Calculated properties

orthorhombic dimolybdenum carbide, uniaxial strain ε = -1.5% along [100] by PBE => theoretical band gap 0.00 eV; vs experiment: unstrained Mo2C (Pbcn): band gap 0 eV (a metal, no gap)
ordered Hf0.75Zr0.25O2 (space group P-43m) by LDA => theoretical band gap 4.26 eV
CdHg2Zn2Te5 (space group Imm2) by PBE => theoretical band gap 0.00 eV
Ba4ZrO6 (space group R-3c) by HSEsol => theoretical band gap 4.54 eV
Ru5Pt (space group Pmmn), ε_biax = -0.75% in the (001) plane by SCAN => theoretical band gap 0.00 eV
wurtzite GaN (space group P63mc) by GW (G0W0@PBEsol) => theoretical band gap 2.85 eV; vs experiment: band gap 3.5 eV (2H, 2 K, gap at Gamma)
tantalum carbide (space group P6_3mc), constrained to the TaN lattice by LAK => theoretical band gap 0.00 eV
ordered SnTe0.25S0.75Se (space group P3m1) by LDA => theoretical band gap 0.44 eV
rhombohedral barium titanate (space group R3m), uniaxial strain ε = -0.5% along [0001] by PBE => theoretical band gap 2.53 eV; vs experiment: BaTiO3 (P4mm): band gap 3.2 eV (undoped)
Mg2Ge3O8 (space group P6_3mc) by PBE0 => theoretical band gap 5.10 eV
ordered Ga1.5Al0.5O3 (space group Cm), ε_biax = -0.5% in the (010) plane by HSE06@PBE => theoretical band gap 4.55 eV; vs experiment: Ga1.5Al0.5O3 (alloy, monoclinic beta, C2/m): band gap 5.15 eV (film, XPS energy loss onset)
ordered Ga0.875Al0.125P (space group P-4m2), ε_biax = +1.2% in the (001) plane by HSE06@PBE => theoretical band gap 2.02 eV